Calculated properties

Crystal, Space group, Method, Formation energy [eV/atom], measured
triclinic lead bismuth oxide (PbBi2O4), "P1, #1", optB86b-vdW, -1.26, -
monoclinic Cs2RbBi2Ta3O12, "Cm, #8", r²SCAN+rVV10, -2.44, -
cubic intermetallic FeCo7, "Fm-3m, #225", r2SCAN, -0.01, -
B2 IrAl, Pm-3m, r2SCAN, -1.04, "formation enthalpy -185 kJ/mol (give or take 0.018, by direct synthesis calorimetry)"
orthorhombic tungsten selenide (W10Se19), "Imm2, #44", r²SCAN+rVV10, -0.54, -
hexagonal niobium cobalt germanide (Nb2Co3Ge), "P63/mmc, #194", r2SCAN, -0.24, -
trigonal intermetallic TaIr3Au2, "P-3m1, #164", r2SCAN, -0.37, -
monoclinic CsRbGaAlSe4, "C2, #5", r2SCAN, -1.25, -
triclinic calcium copper cobalt oxide (Ca7Cu16CoO32), "P1, #1", r²SCAN+U, -1.38, -
anatase-type ZrO2, I41/amd, PBEsol, -3.47, "ZrO2 (monoclinic, P21/c): formation enthalpy -1100.6 kJ/mol (298 K)"
tetragonal gallium chromium telluride (GaCr8Te16), "P-4m2, #115", r²SCAN+rVV10, -0.38, -
monoclinic Zn8Al7GeSiP7S8, "Cm, #8", r²SCANh, -0.80, -
HgMoO4, Cmcm, r²SCAN+U, -1.42, -
monoclinic NaBi3O3SICl, "P21/m, #11", r²SCAN+rVV10, -1.30, -
Si2O(PO4)2, P1, r²SCAN+rVV10, -2.67, -
hexagonal hafnium lead boride (Hf3PbB5), "P-6m2, #187", r2SCAN, -0.89, -